Computed values

DFT-PBEsol gives ScInAl2O6 (R3) (+2% biaxial strain in the (11-20) plane) a lattice constant a of 5.165 Å, a lattice constant c of 13.53 Å, a density of 5.025 g/cm³, a mean distance to the nearest neighbour of 1.930 Å, a shortest distance from Sc to its first shell of neighbours of 2.055 Å and a longest distance from Sc to its first shell of neighbours of 2.205 Å.
DFT-PBE gives V$_4$CaSb$_{12}$ (#204) a lattice constant a of 9.635 Å.
PBE+U predicts that V$_3$RbO$_6$F (#148) has a lattice constant a of 9.231 Å and a lattice constant c of 10.77 Å.
DFT-PBE predicts that Sn$_2$PbSrO$_6$ (#121) (uniaxially strained by +2% along [001]) has a lattice constant a of 5.720 Å, a lattice constant c of 8.547 Å, a density of 7.460 g/cm³, a mean distance to the nearest neighbour of 2.201 Å, a shortest distance from O to its first shell of neighbours of 2.076 Å and a longest distance from O to its first shell of neighbours of 2.137 Å.
DFT-PBEsol predicts that AgNO3 (R3c) (-1% uniaxial strain along [0001]) has a lattice constant a of 5.109 Å, a lattice constant c of 16.79 Å, a density of 4.460 g/cm³, a mean distance to the nearest neighbour of 1.491 Å, a shortest distance from N to its first shell of neighbours of 1.263 Å and a longest distance from N to its first shell of neighbours of 1.263 Å. When unstrained AgNO3 (Pbca) is measured, the density is 4.35 g/cm³ (298 K). When unstrained AgNO3 (R3c) is measured, a = 5.16, c = 16.58 Å (diffraction structure determination).
DFT-PBE predicts that AlCuAg (#44) has a lattice constant a of 3.123 Å, a lattice constant b of 3.199 Å, a lattice constant c of 8.887 Å, a density of 7.420 g/cm³, a mean distance to the nearest neighbour of 2.624 Å and a shortest distance from Cu to its first shell of neighbours of 2.563 Å.
DFT-PBE gives clinopyroxene MgGeO$_3$ (#15) a lattice constant a of 9.751 Å, a lattice constant b of 9.083 Å, a lattice constant c of 5.243 Å, a density of 4.225 g/cm³, a mean distance to the nearest neighbour of 1.830 Å and a β of the conventional cell of 101.1 °. Measurements on it find a = 9.604, b = 8.937, c = 5.16 Å (298 K, X-ray powder diffraction, on the paper's own axes). Measurements on MgGeO3 (ilmenite, R-3) find a density of 4.97 g/cm³.
DFT-PBE gives MnCdO$_2$ (#166) a lattice constant a of 3.264 Å, a lattice constant c of 16.06 Å, a density of 6.700 g/cm³, a mean distance to the nearest neighbour of 2.274 Å, a shortest distance from Mn to its first shell of neighbours of 2.234 Å and a longest distance from Mn to its first shell of neighbours of 2.234 Å.
DFT-PBE gives ZnCd3Te4 (P-43m) a lattice constant a of 6.487 Å, a density of 5.554 g/cm³ and a mean distance to the nearest neighbour of 2.753 Å.
DFT-PBE gives Al$_2$NiCo (#25) (uniaxially strained by -0.5% along [001]) a lattice constant a of 2.691 Å, a lattice constant b of 3.669 Å, a lattice constant c of 5.022 Å, a density of 5.747 g/cm³, a mean distance to the nearest neighbour of 2.450 Å and a shortest distance from Al to its first shell of neighbours of 2.436 Å.
DFT-PBEsol predicts that Bi$_2$ZrMg (#166) (uniaxially strained by +0.5% along [0001]) has a lattice constant a of 4.124 Å, a lattice constant c of 21.88 Å, a density of 8.249 g/cm³, a mean distance to the nearest neighbour of 2.994 Å, a shortest distance from Mg to its first shell of neighbours of 3.007 Å and a longest distance from Mg to its first shell of neighbours of 3.007 Å.
DFT-PBE gives Ga$_2$FeMnF$_{10}$ (#12) (-3% (001) biaxial strain) a lattice constant a of 9.765 Å, a lattice constant b of 3.674 Å, a lattice constant c of 10.34 Å, a density of 3.999 g/cm³, a mean distance to the nearest neighbour of 1.905 Å and a shortest distance from Fe to its first shell of neighbours of 1.925 Å.
DFT-r2SCAN gives ZrNb$_3$O$_8$ (#65) (+1.2% (010) biaxial strain) a lattice constant a of 7.166 Å, a lattice constant b of 9.911 Å, a lattice constant c of 3.583 Å, a density of 6.499 g/cm³, a mean distance to the nearest neighbour of 2.165 Å and a shortest distance from Zr to its first shell of neighbours of 2.196 Å.
DFT-PBEsol gives MoAs$_2$ (#12) (initial space group C2/m) a lattice constant a of 9.046 Å, a lattice constant b of 3.280 Å, a lattice constant c of 7.681 Å, a density of 8.202 g/cm³, a mean distance to the nearest neighbour of 2.535 Å and a β of the conventional cell of 119.1 °. As measured, MoAs2 (C2/m) has a = 9.07, b = 3.3, c = 7.73 Å (powder, X-ray diffraction, on the paper's own axes).
DFT-PBEsol predicts that β-Fe$_2$PO$_5$ (+2% (001) biaxial strain) has a lattice constant a of 5.441 Å, a lattice constant c of 12.15 Å, a density of 4.110 g/cm³, a mean distance to the nearest neighbour of 1.732 Å, a shortest distance from P to its first shell of neighbours of 1.547 Å and a longest distance from P to its first shell of neighbours of 1.547 Å. In experiments on unstrained Fe2PO5 (β, I41/amd), a = 5.336, c = 12.457 Å. In experiments on unstrained Fe2PO5 (Pnma), the density is 4.18 g/cm³ (single crystal, direct density measurement).
PBE+U gives FeGaF5 (Cmcm, orthorhombic) a lattice constant a of 3.767 Å, a lattice constant b of 10.12 Å and a lattice constant c of 9.767 Å.